Relaxed structures from a DFT study of Sc on C's site in C (Fd-3m)

They can include metastable forms and reference structures, such as a clean host or a free molecule. Learned potentials proposed many of the starting structures, and made any amorphous part.

A periodic cell (C127Sc, charge +1), relaxed in DD-RSH-CAM:
128
Lattice="7.1195 -7.1195 0 7.1195 0 7.1195 0 -7.1195 7.1195" pbc="T T T"
C 4.859 -3.945 1.348
C 3.123 -2.215 1.323
C 1.437 -0.505 1.404
C 6.486 -5.442 1.655
C 7.59 -8.449 2.231
C 3.987 -4.866 2.231
C 2.222 -3.098 2.219
C 5.768 -6.617 2.282
C 6.692 -7.539 3.124
C 8.472 -5.765 3.128
C 3.104 -3.984 3.113
C 1.331 -2.219 3.121
C 4.884 -2.201 3.103
C 3.122 -0.421 3.116
C 4.86 -5.749 3.151
C 6.663 -3.942 3.155
C 7.569 -10.217 4
C 5.791 -8.434 4.003
C 9.341 -8.436 3.999
C 4.001 -6.657 4.008
C 7.573 -6.65 4.01
C 2.222 -4.878 4
C 5.777 -4.868 4.025
C 3.998 -3.098 3.999
C 6.663 -2.253 4.844
C 4.859 -0.446 4.848
C 6.684 -9.325 4.892
C 4.901 -7.546 4.893
C 8.46 -7.546 4.894
C 3.124 -5.774 4.882
C 6.678 -5.766 4.899
C 10.247 -5.77 4.895
C 1.331 -3.976 4.879
C 4.884 -3.994 4.897
C 8.467 -3.992 4.894
C 3.104 -2.211 4.886
C 7.591 -11.985 5.769
C 5.791 -10.214 5.783
C 9.342 -10.217 5.781
C 4.01 -8.436 5.782
C 7.568 -8.434 5.783
C 11.106 -8.448 5.769
C 5.787 -6.657 5.784
C 9.348 -6.656 5.781
C 2.243 -6.648 5.771
C 4.001 -4.882 5.785
C 7.57 -4.88 5.782
C 5.777 -3.122 5.771
C 6.486 -0.755 6.345
C 1.442 -5.688 6.594
C 6.691 -11.092 6.679
C 4.901 -9.324 6.671
C 8.46 -9.323 6.671
C 3.122 -7.547 6.67
C 6.679 -7.546 6.671
C 10.233 -7.55 6.667
C 4.897 -5.769 6.672
C 8.46 -5.769 6.671
C 12.02 -5.783 6.686
C 3.124 -3.979 6.677
C 6.679 -3.997 6.668
C 10.247 -3.993 6.673
C 4.86 -2.249 6.651
C 8.472 -2.227 6.667
C 12.888 -8.499 7.52
Sc 7.099 -13.771 7.554
C 9.363 -11.987 7.551
C 5.766 -11.933 7.601
C 4 -10.208 7.56
C 7.573 -10.207 7.566
C 11.121 -10.225 7.559
C 2.242 -8.447 7.568
C 5.787 -8.433 7.56
C 9.348 -8.436 7.56
C 4.006 -6.657 7.56
C 7.568 -6.657 7.56
C 11.12 -6.657 7.559
C 5.787 -4.882 7.559
C 9.348 -4.879 7.559
C 7.572 -3.108 7.553
C 10.247 -9.322 8.447
C 4.897 -7.545 8.447
C 8.46 -7.546 8.449
C 12.021 -7.531 8.433
C 3.121 -5.767 8.449
C 6.679 -5.769 8.448
C 4.901 -3.991 8.448
C 8.46 -3.992 8.448
C 6.692 -2.222 8.441
C 8.473 -11.088 8.453
C 6.678 -9.318 8.451
C 10.234 -5.765 8.452
C 9.36 -13.786 9.347
C 11.129 -11.998 9.338
C 5.776 -10.192 9.349
C 9.36 -10.208 9.341
C 12.91 -10.22 9.336
C 4.001 -8.432 9.334
C 7.57 -8.435 9.337
C 11.142 -8.435 9.337
C 5.787 -6.658 9.335
C 9.349 -6.658 9.338
C 7.568 -4.881 9.337
C 7.602 -11.932 9.404
C 10.248 -11.105 10.231
C 8.467 -9.323 10.225
C 12.03 -9.325 10.228
C 6.679 -7.549 10.22
C 10.247 -7.545 10.224
C 4.901 -5.768 10.226
C 8.461 -5.769 10.225
C 6.684 -3.989 10.227
C 11.12 -13.778 11.11
C 9.359 -11.996 11.127
C 12.911 -12.001 11.116
C 7.582 -10.217 11.119
C 11.137 -10.217 11.12
C 5.777 -8.447 11.094
C 9.359 -8.438 11.112
C 7.573 -6.664 11.109
C 12.03 -11.11 12.012
C 10.248 -9.328 12.008
C 8.472 -7.55 11.991
C 6.692 -5.777 11.996
C 12.886 -13.819 12.836
C 7.602 -8.502 12.835
C 11.141 -11.999 12.902
C 9.36 -10.226 12.898

A periodic cell (C127Sc, net moment 1 μB), relaxed in DD-RSH-CAM with forces of up to 0.10 eV/Å left:
128
Lattice="7.1195 -7.1195 0 7.1195 0 7.1195 0 -7.1195 7.1195" pbc="T T T"
Sc 7.221 -6.804 0.574
C 4.868 -3.969 1.334
C 3.144 -2.247 1.323
C 1.537 -0.577 1.457
C 6.467 -5.478 1.606
C 7.612 -8.475 2.239
C 3.992 -4.886 2.228
C 2.231 -3.121 2.221
C 5.75 -6.627 2.278
C 6.694 -7.55 3.117
C 8.469 -5.784 3.121
C 3.111 -4.006 3.115
C 1.34 -2.243 3.127
C 4.897 -2.222 3.107
C 3.142 -0.438 3.131
C 4.862 -5.776 3.15
C 6.683 -3.966 3.151
C 7.573 -10.238 4.003
C 9.35 -8.455 4.006
C 5.795 -8.449 3.998
C 3.998 -6.672 4.012
C 7.575 -6.668 4.007
C 2.224 -4.898 4.004
C 5.782 -4.887 4.02
C 4.004 -3.117 4.002
C 6.685 -9.342 4.889
C 4.903 -7.563 4.891
C 8.463 -7.564 4.894
C 3.122 -5.795 4.889
C 6.681 -5.783 4.897
C 10.247 -5.786 4.893
C 1.331 -3.998 4.883
C 4.891 -4.012 4.897
C 8.467 -4.008 4.892
C 6.684 -2.266 4.85
C 3.111 -2.23 4.891
C 4.868 -0.448 4.855
C 7.585 -12.006 5.772
C 5.793 -10.231 5.781
C 9.344 -10.238 5.783
C 4.014 -8.454 5.78
C 7.571 -8.453 5.782
C 11.112 -8.462 5.771
C 2.235 -6.667 5.777
C 5.79 -6.675 5.783
C 9.35 -6.674 5.781
C 4.003 -4.901 5.786
C 7.572 -4.896 5.781
C 5.782 -3.135 5.772
C 6.471 -0.72 6.366
C 1.42 -5.714 6.601
C 6.687 -11.115 6.674
C 4.904 -9.343 6.67
C 8.461 -9.343 6.672
C 3.128 -7.568 6.671
C 6.682 -7.564 6.67
C 10.236 -7.566 6.668
C 4.901 -5.788 6.672
C 8.462 -5.785 6.67
C 12.025 -5.794 6.679
C 3.122 -4.003 6.68
C 6.681 -4.012 6.668
C 10.247 -4.008 6.671
C 4.862 -2.265 6.661
C 8.469 -2.237 6.668
C 12.871 -8.512 7.512
C 5.761 -11.959 7.586
C 9.355 -12.011 7.553
C 4.009 -10.232 7.562
C 7.571 -10.229 7.564
C 11.118 -10.247 7.557
C 2.272 -8.483 7.574
C 5.791 -8.453 7.56
C 9.349 -8.454 7.56
C 4.011 -6.676 7.561
C 7.571 -6.675 7.56
C 11.124 -6.672 7.558
C 5.79 -4.898 7.559
C 9.35 -4.896 7.559
C 7.575 -3.123 7.553
C 10.245 -9.343 8.447
C 4.904 -7.564 8.449
C 8.462 -7.564 8.45
C 12.018 -7.55 8.435
C 6.682 -5.786 8.449
C 4.903 -4.006 8.448
C 8.463 -4.01 8.449
C 6.694 -2.233 8.435
C 8.466 -11.114 8.454
C 6.681 -9.339 8.451
C 3.127 -5.786 8.452
C 10.236 -5.783 8.451
C 11.134 -12.015 9.338
C 5.784 -10.217 9.347
C 9.355 -10.229 9.34
C 12.914 -10.233 9.334
C 4.014 -8.455 9.34
C 7.572 -8.454 9.338
C 11.137 -8.451 9.336
C 5.791 -6.675 9.337
C 9.349 -6.676 9.339
C 7.571 -4.897 9.338
C 9.39 -13.81 9.366
C 7.575 -11.952 9.398
C 10.248 -11.123 10.229
C 8.466 -9.343 10.228
C 12.03 -9.34 10.225
C 6.681 -7.566 10.224
C 10.245 -7.563 10.228
C 4.904 -5.785 10.228
C 8.461 -5.787 10.228
C 6.686 -4.005 10.227
C 11.128 -13.797 11.116
C 9.357 -12.013 11.124
C 12.913 -12.016 11.116
C 7.575 -10.235 11.12
C 11.136 -10.233 11.118
C 5.784 -8.462 11.103
C 9.355 -8.455 11.114
C 7.572 -6.68 11.114
C 12.029 -11.124 12.009
C 10.248 -9.345 12.008
C 8.465 -7.569 12
C 6.688 -5.79 12
C 12.882 -13.822 12.844
C 7.575 -8.514 12.837
C 11.139 -12.016 12.9
C 9.357 -10.24 12.898

A periodic cell (C127Sc, charge -1), relaxed in DD-RSH-CAM:
128
Lattice="7.1195 -7.1195 0 7.1195 0 7.1195 0 -7.1195 7.1195" pbc="T T T"
C 4.867 -3.975 1.326
C 3.139 -2.245 1.323
C 1.52 -0.61 1.496
C 6.468 -5.563 1.559
C 7.595 -8.481 2.249
C 3.993 -4.891 2.227
C 2.226 -3.12 2.223
C 5.746 -6.644 2.265
C 6.681 -7.559 3.117
C 4.867 -5.793 3.143
C 8.454 -5.787 3.117
C 3.113 -4.005 3.112
C 6.686 -3.976 3.142
C 1.329 -2.245 3.132
C 4.897 -2.222 3.11
C 3.138 -0.436 3.133
C 7.569 -10.234 4.002
C 5.788 -8.453 4.003
C 9.345 -8.455 4.008
C 4.003 -6.671 4.005
C 7.565 -6.673 4.006
C 2.227 -4.894 3.996
C 5.781 -4.892 4.013
C 4.004 -3.115 4.003
C 6.678 -9.345 4.893
C 4.898 -7.564 4.893
C 8.457 -7.564 4.895
C 3.14 -5.795 4.87
C 6.677 -5.784 4.896
C 10.237 -5.786 4.893
C 1.329 -3.984 4.871
C 4.897 -4.008 4.895
C 8.457 -4.006 4.893
C 6.685 -2.255 4.863
C 3.113 -2.224 4.893
C 4.867 -0.438 4.863
C 7.599 -11.986 5.754
C 5.788 -10.235 5.785
C 9.346 -10.228 5.781
C 4.009 -8.454 5.783
C 7.565 -8.454 5.784
C 11.113 -8.459 5.778
C 2.262 -6.651 5.752
C 5.787 -6.675 5.784
C 9.344 -6.675 5.784
C 4.012 -4.894 5.781
C 7.565 -4.896 5.784
C 5.781 -3.125 5.779
C 1.534 -5.612 6.5
C 6.468 -0.672 6.451
C 6.683 -11.121 6.679
C 4.898 -9.345 6.674
C 8.457 -9.342 6.673
C 3.125 -7.564 6.674
C 6.677 -7.565 6.672
C 10.233 -7.566 6.672
C 4.9 -5.785 6.672
C 8.457 -5.785 6.672
C 12.013 -5.792 6.679
C 3.14 -3.982 6.682
C 6.676 -4.008 6.672
C 10.237 -4.006 6.673
C 4.867 -2.255 6.68
C 8.455 -2.229 6.674
Sc 7.465 -13.781 7.55
C 9.381 -11.984 7.539
C 12.866 -8.497 7.532
C 5.747 -11.974 7.595
C 4.002 -10.232 7.566
C 7.566 -10.232 7.564
C 11.122 -10.237 7.558
C 2.258 -8.483 7.584
C 5.787 -8.454 7.563
C 9.344 -8.454 7.562
C 4.009 -6.675 7.562
C 7.565 -6.675 7.562
C 11.121 -6.675 7.563
C 5.787 -4.896 7.562
C 9.344 -4.896 7.562
C 7.566 -3.118 7.561
C 12.013 -7.559 8.446
C 6.682 -2.23 8.446
C 8.455 -11.121 8.45
C 6.677 -9.342 8.453
C 10.237 -9.344 8.451
C 4.9 -7.565 8.452
C 8.457 -7.565 8.453
C 3.124 -5.786 8.451
C 6.677 -5.785 8.452
C 10.232 -5.784 8.453
C 4.899 -4.005 8.452
C 8.457 -4.007 8.452
C 11.128 -12.016 9.341
C 5.781 -10.224 9.346
C 9.345 -10.234 9.342
C 12.908 -10.235 9.34
C 4.011 -8.455 9.343
C 7.565 -8.454 9.341
C 11.126 -8.453 9.341
C 5.787 -6.675 9.341
C 9.344 -6.675 9.341
C 7.565 -4.896 9.341
C 9.377 -13.817 9.37
C 7.543 -11.974 9.383
C 10.238 -11.125 10.231
C 8.457 -9.345 10.232
C 12.02 -9.343 10.23
C 6.677 -7.566 10.229
C 10.237 -7.564 10.232
C 4.899 -5.786 10.232
C 8.457 -5.785 10.23
C 6.679 -4.006 10.232
C 11.122 -13.798 11.119
C 9.345 -12.015 11.123
C 12.908 -12.018 11.123
C 7.561 -10.235 11.122
C 11.127 -10.235 11.122
C 5.781 -8.458 11.111
C 9.345 -8.454 11.121
C 7.566 -6.677 11.119
C 12.02 -11.127 12.014
C 10.237 -9.345 12.013
C 8.455 -7.563 12.008
C 6.684 -5.792 12.008
C 12.867 -13.828 12.861
C 11.126 -12.017 12.904
C 9.345 -10.237 12.903
C 7.543 -8.496 12.862

A periodic cell (C127Sc, charge +3, net moment 2 μB), relaxed in DD-RSH-CAM with forces of up to 0.11 eV/Å left:
128
Lattice="7.1195 -7.1195 0 7.1195 0 7.1195 0 -7.1195 7.1195" pbc="T T T"
C 3.129 -2.224 1.339
C 4.857 -3.945 1.356
C 1.507 -0.571 1.472
C 6.487 -5.445 1.652
C 7.568 -8.445 2.228
C 3.986 -4.867 2.23
C 2.221 -3.102 2.219
C 5.769 -6.619 2.279
C 6.687 -7.533 3.129
C 8.463 -5.758 3.136
C 3.105 -3.984 3.113
C 1.344 -2.225 3.127
C 4.884 -2.202 3.105
C 3.129 -0.436 3.126
C 4.857 -5.741 3.152
C 6.657 -3.938 3.159
C 7.559 -10.217 4
C 5.787 -8.436 4.003
C 9.34 -8.436 4.004
C 4 -6.662 4.008
C 7.571 -6.65 4.014
C 2.221 -4.878 3.995
C 5.776 -4.867 4.025
C 3.997 -3.097 4
C 6.657 -2.257 4.84
C 4.857 -0.454 4.847
C 6.682 -9.324 4.893
C 4.901 -7.545 4.894
C 8.458 -7.545 4.898
C 3.129 -5.758 4.874
C 6.677 -5.764 4.901
C 10.245 -5.77 4.896
C 1.344 -3.97 4.872
C 4.884 -3.992 4.895
C 8.465 -3.992 4.894
C 3.105 -2.211 4.886
C 7.568 -11.989 5.772
C 5.788 -10.213 5.781
C 9.34 -10.213 5.78
C 4.011 -8.439 5.778
C 7.566 -8.434 5.784
C 11.106 -8.447 5.769
C 2.239 -6.671 5.77
C 5.787 -6.657 5.784
C 9.348 -6.656 5.783
C 4.004 -4.881 5.783
C 7.569 -4.88 5.782
C 5.776 -3.123 5.77
C 6.487 -0.751 6.348
C 1.508 -5.624 6.527
C 4.857 -2.25 6.644
C 6.688 -11.087 6.684
C 4.901 -9.323 6.671
C 8.458 -9.319 6.672
C 3.129 -7.547 6.67
C 6.678 -7.545 6.672
C 10.232 -7.55 6.667
C 4.899 -5.769 6.672
C 8.458 -5.769 6.671
C 12.019 -5.786 6.688
C 3.129 -3.971 6.661
C 6.676 -3.998 6.667
C 10.245 -3.995 6.672
C 8.464 -2.235 6.661
C 12.888 -8.497 7.521
C 2.24 -8.448 7.546
Sc 7.126 -13.776 7.558
C 9.359 -11.986 7.573
C 5.768 -11.937 7.598
C 4 -10.209 7.555
C 7.571 -10.202 7.567
C 11.12 -10.225 7.564
C 5.787 -8.433 7.56
C 9.348 -8.434 7.561
C 4.01 -6.657 7.56
C 7.567 -6.657 7.559
C 11.119 -6.657 7.56
C 5.787 -4.881 7.559
C 9.348 -4.881 7.558
C 7.571 -3.112 7.552
C 10.246 -9.32 8.447
C 4.899 -7.546 8.447
C 8.458 -7.545 8.448
C 12.019 -7.529 8.431
C 3.129 -5.767 8.449
C 6.678 -5.77 8.447
C 4.901 -3.991 8.448
C 8.458 -3.995 8.447
C 6.687 -2.227 8.435
C 8.464 -11.08 8.459
C 6.676 -9.316 8.453
C 10.232 -5.765 8.452
C 9.358 -13.763 9.349
C 11.131 -11.995 9.341
C 5.776 -10.192 9.349
C 9.36 -10.206 9.343
C 12.907 -10.221 9.338
C 4.004 -8.433 9.336
C 7.569 -8.435 9.337
C 11.141 -8.435 9.338
C 5.787 -6.658 9.335
C 9.347 -6.659 9.336
C 7.566 -4.881 9.335
C 7.596 -11.925 9.41
C 10.247 -11.105 10.231
C 8.464 -9.323 10.225
C 12.028 -9.325 10.227
C 6.676 -7.55 10.218
C 10.245 -7.544 10.223
C 4.901 -5.769 10.225
C 8.458 -5.77 10.222
C 6.682 -3.991 10.226
C 11.119 -13.772 11.111
C 9.36 -11.993 11.13
C 12.907 -11.998 11.116
C 7.583 -10.217 11.119
C 11.135 -10.217 11.119
C 5.776 -8.447 11.094
C 9.36 -8.441 11.108
C 7.571 -6.665 11.104
C 12.028 -11.109 12.011
C 10.246 -9.329 12.007
C 8.463 -7.556 11.983
C 6.688 -5.782 11.989
C 12.888 -13.815 12.839
C 7.596 -8.509 12.828
C 11.142 -11.999 12.901
C 9.36 -10.228 12.896

A periodic cell (C127Sc, charge -2, net moment 1 μB), relaxed in DD-RSH-CAM:
128
Lattice="7.1195 -7.1195 0 7.1195 0 7.1195 0 -7.1195 7.1195" pbc="T T T"
C 4.866 -3.973 1.327
C 3.138 -2.245 1.323
C 1.522 -0.611 1.504
C 6.468 -5.564 1.555
C 7.595 -8.48 2.249
C 3.994 -4.891 2.226
C 2.225 -3.12 2.224
C 5.746 -6.645 2.261
C 6.684 -7.557 3.114
C 4.867 -5.794 3.141
C 8.454 -5.788 3.115
C 3.113 -4.005 3.111
C 6.687 -3.975 3.14
C 1.327 -2.245 3.133
C 4.897 -2.222 3.11
C 3.141 -0.434 3.134
C 7.571 -10.234 4.002
C 5.786 -8.453 4.002
C 9.345 -8.455 4.008
C 4.003 -6.67 4.003
C 7.566 -6.673 4.004
C 2.226 -4.894 3.996
C 5.781 -4.892 4.011
C 4.005 -3.115 4.002
C 6.678 -9.345 4.892
C 4.898 -7.565 4.891
C 8.457 -7.565 4.894
C 3.143 -5.796 4.869
C 6.677 -5.785 4.895
C 10.238 -5.786 4.893
C 1.329 -3.983 4.871
C 4.898 -4.008 4.894
C 8.458 -4.005 4.892
C 6.688 -2.256 4.864
C 3.114 -2.225 4.893
C 4.867 -0.436 4.864
C 7.598 -11.987 5.754
C 5.787 -10.235 5.785
C 9.346 -10.229 5.781
C 4.009 -8.453 5.784
C 7.565 -8.454 5.784
C 11.113 -8.459 5.779
C 5.786 -6.675 5.783
C 9.343 -6.675 5.783
C 2.261 -6.65 5.751
C 4.013 -4.895 5.78
C 7.566 -4.896 5.783
C 5.781 -3.126 5.779
C 1.534 -5.611 6.494
C 6.467 -0.671 6.452
C 6.684 -11.121 6.68
C 4.898 -9.345 6.672
C 8.457 -9.343 6.672
C 3.125 -7.561 6.673
C 6.678 -7.564 6.672
C 10.233 -7.565 6.671
C 4.899 -5.785 6.672
C 8.456 -5.785 6.671
C 12.013 -5.792 6.679
C 3.14 -3.984 6.682
C 6.677 -4.008 6.671
C 10.238 -4.004 6.673
C 4.866 -2.257 6.679
C 8.454 -2.229 6.673
C 9.379 -11.986 7.538
C 12.865 -8.497 7.531
Sc 7.473 -13.785 7.55
C 5.747 -11.974 7.595
C 4.001 -10.231 7.567
C 7.565 -10.232 7.565
C 11.121 -10.238 7.558
C 2.257 -8.481 7.585
C 5.786 -8.454 7.562
C 9.343 -8.455 7.563
C 4.008 -6.675 7.562
C 7.565 -6.675 7.562
C 11.12 -6.675 7.563
C 5.786 -4.896 7.562
C 9.343 -4.895 7.562
C 7.565 -3.118 7.56
C 12.013 -7.559 8.447
C 6.683 -2.229 8.445
C 8.454 -11.121 8.451
C 6.677 -9.341 8.454
C 10.238 -9.346 8.452
C 4.899 -7.564 8.454
C 8.456 -7.565 8.454
C 3.125 -5.788 8.451
C 6.678 -5.785 8.453
C 10.233 -5.784 8.453
C 4.897 -4.005 8.453
C 8.456 -4.006 8.452
C 11.128 -12.017 9.341
C 5.78 -10.224 9.346
C 9.343 -10.235 9.341
C 12.906 -10.235 9.339
C 4.011 -8.454 9.343
C 7.566 -8.454 9.342
C 11.126 -8.453 9.339
C 5.786 -6.675 9.342
C 9.344 -6.675 9.341
C 7.565 -4.896 9.341
C 9.377 -13.818 9.371
C 7.543 -11.976 9.381
C 10.238 -11.125 10.232
C 8.457 -9.345 10.233
C 12.019 -9.343 10.231
C 6.678 -7.565 10.23
C 10.238 -7.564 10.232
C 4.898 -5.785 10.234
C 8.457 -5.785 10.23
C 6.678 -4.005 10.233
C 11.122 -13.799 11.121
C 9.343 -12.015 11.124
C 12.906 -12.017 11.124
C 7.563 -10.235 11.122
C 11.127 -10.235 11.122
C 5.781 -8.458 11.113
C 9.344 -8.455 11.121
C 7.567 -6.677 11.121
C 12.019 -11.126 12.014
C 10.238 -9.344 12.013
C 8.454 -7.562 12.009
C 6.685 -5.794 12.012
C 12.865 -13.826 12.864
C 11.126 -12.017 12.905
C 9.343 -10.235 12.904
C 7.543 -8.495 12.863

A periodic cell (C127Sc, charge +1, net moment 2 μB), relaxed in DD-RSH-CAM with forces of up to 0.11 eV/Å left:
128
Lattice="7.1195 -7.1195 0 7.1195 0 7.1195 0 -7.1195 7.1195" pbc="T T T"
C 4.861 -3.954 1.344
C 3.118 -2.213 1.324
C 1.402 -0.49 1.391
C 6.469 -5.531 1.626
C 7.574 -8.444 2.226
C 3.989 -4.874 2.229
C 2.22 -3.095 2.217
C 5.755 -6.649 2.276
C 6.68 -7.55 3.124
C 4.864 -5.766 3.147
C 8.46 -5.769 3.126
C 3.11 -3.981 3.106
C 1.328 -2.212 3.114
C 4.888 -2.203 3.105
C 3.118 -0.422 3.115
C 6.674 -3.954 3.15
C 7.565 -10.211 3.993
C 5.787 -8.441 4.007
C 9.339 -8.434 3.998
C 4.004 -6.664 4.005
C 7.565 -6.658 4.009
C 2.231 -4.875 3.986
C 5.781 -4.875 4.018
C 4.002 -3.097 3.999
C 6.68 -9.329 4.895
C 4.9 -7.552 4.896
C 8.456 -7.548 4.894
C 3.147 -5.764 4.862
C 6.677 -5.769 4.898
C 10.239 -5.773 4.896
C 1.349 -3.957 4.859
C 4.896 -3.99 4.893
C 8.46 -3.994 4.896
C 3.11 -2.204 4.884
C 6.675 -2.248 4.856
C 4.861 -0.441 4.856
C 7.599 -11.961 5.744
C 5.788 -10.221 5.785
C 9.35 -10.203 5.777
C 4.01 -8.442 5.783
C 7.565 -8.437 5.784
C 11.109 -8.447 5.776
C 2.269 -6.662 5.753
C 5.787 -6.66 5.785
C 9.344 -6.66 5.784
C 4.019 -4.877 5.779
C 7.566 -4.882 5.785
C 5.781 -3.115 5.777
C 6.473 -0.721 6.439
C 1.619 -5.547 6.451
C 6.69 -11.098 6.687
C 4.899 -9.33 6.675
C 8.459 -9.322 6.672
C 3.127 -7.553 6.676
C 10.231 -7.552 6.671
C 6.678 -7.549 6.673
C 4.902 -5.771 6.673
C 8.457 -5.771 6.673
C 12.01 -5.785 6.687
C 3.147 -3.96 6.666
C 6.677 -3.996 6.672
C 10.239 -3.994 6.675
C 4.863 -2.244 6.668
C 8.46 -2.224 6.67
Sc 7.303 -13.57 7.354
C 5.746 -11.954 7.606
C 9.389 -11.97 7.565
C 3.996 -10.21 7.564
C 7.57 -10.209 7.568
C 11.124 -10.223 7.565
C 12.874 -8.494 7.55
C 2.23 -8.446 7.57
C 5.786 -8.438 7.562
C 9.345 -8.438 7.564
C 4.01 -6.66 7.562
C 7.566 -6.66 7.562
C 11.118 -6.665 7.567
C 5.787 -4.882 7.563
C 9.344 -4.882 7.562
C 7.565 -3.107 7.56
C 12.014 -7.547 8.448
C 8.456 -3.992 8.45
C 8.456 -11.098 8.456
C 6.676 -9.323 8.455
C 10.238 -9.328 8.453
C 4.898 -7.549 8.451
C 8.457 -7.549 8.452
C 3.128 -5.773 8.455
C 6.678 -5.771 8.451
C 10.231 -5.769 8.454
C 4.9 -3.994 8.454
C 6.679 -2.222 8.452
C 9.349 -13.788 9.348
C 11.129 -12.001 9.345
C 5.779 -10.203 9.35
C 9.351 -10.217 9.346
C 12.906 -10.225 9.343
C 3.999 -8.434 9.337
C 7.567 -8.439 9.341
C 11.129 -8.442 9.344
C 5.786 -6.66 9.34
C 9.345 -6.662 9.34
C 7.565 -4.882 9.339
C 7.565 -11.954 9.402
C 10.241 -11.112 10.236
C 8.459 -9.329 10.232
C 12.022 -9.332 10.234
C 6.676 -7.553 10.225
C 10.238 -7.551 10.231
C 4.899 -5.773 10.232
C 8.459 -5.77 10.225
C 6.68 -3.993 10.232
C 11.115 -13.781 11.112
C 9.349 -12.001 11.128
C 12.908 -12.003 11.124
C 7.569 -10.221 11.123
C 11.129 -10.222 11.125
C 5.779 -8.447 11.105
C 9.351 -8.444 11.12
C 7.57 -6.666 11.112
C 12.023 -11.115 12.017
C 10.241 -9.334 12.014
C 8.455 -7.554 12
C 6.69 -5.785 12
C 12.866 -13.825 12.856
C 11.131 -12.003 12.905
C 9.349 -10.227 12.903
C 7.564 -8.501 12.857

A periodic cell (C127Sc, charge +2, net moment 3 μB), relaxed in DD-RSH-CAM with forces of up to 0.25 eV/Å left:
128
Lattice="7.1195 -7.1195 0 7.1195 0 7.1195 0 -7.1195 7.1195" pbc="T T T"
C 3.129 -2.235 1.334
C 4.866 -3.971 1.351
C 1.432 -0.532 1.422
C 6.436 -5.54 1.624
C 7.574 -8.466 2.238
C 3.991 -4.889 2.232
C 2.224 -3.113 2.222
C 5.752 -6.677 2.274
C 6.682 -7.566 3.13
C 4.865 -5.775 3.15
C 8.46 -5.789 3.13
C 3.114 -3.997 3.111
C 1.336 -2.233 3.124
C 4.893 -2.219 3.11
C 3.129 -0.443 3.126
C 6.67 -3.971 3.15
C 7.565 -10.228 3.999
C 5.786 -8.457 4.011
C 9.343 -8.451 4.004
C 4.008 -6.681 4.008
C 7.566 -6.674 4.013
C 2.234 -4.889 3.989
C 5.782 -4.89 4.021
C 4.005 -3.112 4.003
C 6.682 -9.344 4.898
C 4.903 -7.566 4.9
C 8.458 -7.564 4.899
C 3.152 -5.775 4.863
C 6.679 -5.785 4.902
C 10.238 -5.787 4.898
C 1.355 -3.972 4.863
C 4.9 -4.004 4.896
C 8.461 -4.009 4.899
C 6.67 -2.259 4.862
C 3.114 -2.219 4.888
C 4.866 -0.46 4.862
C 7.592 -11.977 5.749
C 5.788 -10.234 5.786
C 9.353 -10.218 5.78
C 4.012 -8.457 5.785
C 7.566 -8.452 5.787
C 11.111 -8.46 5.781
C 2.275 -6.676 5.753
C 5.789 -6.675 5.788
C 9.344 -6.674 5.787
C 4.023 -4.89 5.781
C 7.567 -4.897 5.788
C 5.783 -3.13 5.782
C 1.62 -5.55 6.441
C 6.435 -0.734 6.431
C 6.69 -11.11 6.686
C 4.902 -9.344 6.678
C 8.461 -9.337 6.674
C 3.134 -7.566 6.679
C 6.68 -7.564 6.677
C 10.231 -7.566 6.675
C 4.906 -5.785 6.676
C 8.458 -5.786 6.677
C 12.005 -5.796 6.688
C 3.153 -3.971 6.666
C 6.679 -4.011 6.676
C 10.239 -4.008 6.678
C 4.865 -2.259 6.667
C 8.461 -2.239 6.68
Sc 7.386 -13.624 7.395
C 5.751 -11.976 7.587
C 9.394 -11.98 7.567
C 4.001 -10.228 7.563
C 7.569 -10.222 7.568
C 11.127 -10.236 7.572
C 2.241 -8.467 7.572
C 5.788 -8.452 7.565
C 9.345 -8.453 7.567
C 12.871 -8.503 7.568
C 4.015 -6.674 7.565
C 7.567 -6.674 7.565
C 11.115 -6.677 7.568
C 5.789 -4.897 7.567
C 9.345 -4.896 7.565
C 7.566 -3.122 7.565
C 8.456 -11.111 8.452
C 6.678 -9.337 8.457
C 10.237 -9.343 8.456
C 4.902 -7.564 8.455
C 8.458 -7.563 8.454
C 12.004 -7.562 8.453
C 3.133 -5.788 8.457
C 6.68 -5.786 8.455
C 10.231 -5.783 8.457
C 4.902 -4.008 8.458
C 8.458 -4.007 8.455
C 6.682 -2.239 8.457
C 11.131 -12.014 9.348
C 9.349 -10.233 9.349
C 12.906 -10.239 9.348
C 4.005 -8.451 9.342
C 7.568 -8.453 9.344
C 11.124 -8.458 9.35
C 5.788 -6.674 9.343
C 9.345 -6.676 9.344
C 7.566 -4.896 9.343
C 9.36 -13.8 9.358
C 7.568 -11.98 9.392
C 5.782 -10.218 9.352
C 10.24 -11.126 10.238
C 8.459 -9.343 10.234
C 12.021 -9.347 10.237
C 6.678 -7.566 10.227
C 10.237 -7.564 10.235
C 4.902 -5.786 10.235
C 8.46 -5.783 10.227
C 6.681 -4.008 10.235
C 11.12 -13.791 11.119
C 9.349 -12.014 11.13
C 12.907 -12.015 11.126
C 7.572 -10.236 11.127
C 11.128 -10.236 11.127
C 5.782 -8.46 11.109
C 9.35 -8.458 11.124
C 7.569 -6.677 11.113
C 12.022 -11.127 12.019
C 10.24 -9.347 12.018
C 8.455 -7.561 12.001
C 6.691 -5.796 12.001
C 12.87 -13.816 12.867
C 11.127 -12.015 12.905
C 9.349 -10.239 12.905
C 7.568 -8.501 12.872
